Simulation summary

Ba₄CaIr₃O₁₂ (C2/m) by r2SCAN meta-GGA -> largest spin moment within a sphere 0.68 μB
LuCoSn (Pnma) by r2SCAN meta-GGA -> largest spin moment within a sphere 1.50 μB, mean spin splitting in the top 1 eV of filled states 0.045 eV, mean spin splitting in the bottom 1 eV of empty states 0.060 eV, largest spin polarisation of a current 6 %, best other order less best altermagnet 1.8 meV per magnetic atom
cubic Cs₂AgFeCl₆ by r2SCAN+U+rVV10 -> largest spin moment within a sphere 4.01 μB [experiment: ordered moment 3.5 μB (for Fe, 1.5 K, neutron powder diffraction)]
Fe₄CuZn₅ (P4/mmm) by r2SCAN meta-GGA -> largest spin moment within a sphere 2.73 μB
NbFeGe (P-62m) by r2SCAN meta-GGA -> largest spin moment within a sphere 2.46 μB
Bi₅CoFe₄O₁₅ (P1) by r2SCAN+U -> largest spin moment within a sphere 3.76 μB
SrLaMnTaO₆ (Pc) by r2SCAN+U -> largest spin moment within a sphere 4.22 μB, best other order less best altermagnet -2.0 meV per magnetic atom
SrCoNi2 (R-3m) by r2SCAN meta-GGA -> largest spin moment within a sphere 1.95 μB